Calculations on orthorhombic BAl2PAs2 (Imm2, #44) with PBE+D3(BJ) yield a calculated smallest direct gap of 0.593 eV.
Calculations on tetragonal SrPbSn2O6 (I-42m, #121) with PBEsol yield an effective mass of electrons of 0.43 m_e.
With GFN1-xTB (tight binding), we obtain for orthorhombic AlB5N3P3 (Amm2, #38) (1.5 GPa) an average volume per atom of 12.3 A^3/atom.
Calculations on a nanosheet of CuTe2I with PET-MAD-S 1.6 (machine-learned potential) (remark: without LO-TO splitting) yield a highest phonon wavenumber at q = 0 (without LO–TO splitting) of 190 cm⁻¹.
Calculations on tetragonal WGeSi (I4mm, #107) ((001) plane strained biaxially by +0.75%) with LAK yield an average volume per atom of 14.6 A^3/atom.
With BLYP, we obtain for Zr2GeSiS2 (P-4m2) (-0.8% biaxial strain in the (001) plane) an E_strained − E_unstrained of 1.802 meV per atom and a mean biaxial stress (tension positive) of -1.897 GPa.
Calculations on alpha-TiO (C2/m) with PBEsol yield an average volume per atom of 10.5 A^3/atom. When TiO (C2/m) is measured, the volume is 10.80 Å³/atom (diffraction).
With PBEsol, we obtain for orthorhombic AgCuS (silver copper sulfide) (Pnma, #62) an average volume per atom of 17.0 A^3/atom. In the lab, AgCuS (Pmc21) shows a volume of 17.63 Å³/atom (120 K, diffraction).
With PW91, we obtain for cubic TiNi2Al (Fm-3m, #225) (remark: without LO-TO splitting) a highest phonon wavenumber at q = 0 (without LO–TO splitting) of 310 cm⁻¹.
Calculations on monoclinic In4Al2P5Sb (Pm, #6) (-1.5% uniaxial strain parallel to [001]) with PBE+D3(BJ) yield an effective mass of electrons of 0.09 m_e.
With PBEsol, we obtain for Cs2Cd2Br3F3 (R-3m) a calculated smallest direct gap of 0.694 eV.
Calculations on KNbO3 (Pm-3m) with SevenNet-0 (machine-learned potential) yield an average volume per atom of 13.4 A^3/atom. Experimentally, KNbO3 (P4mm) has a volume of 12.98 Å³/atom (diffraction).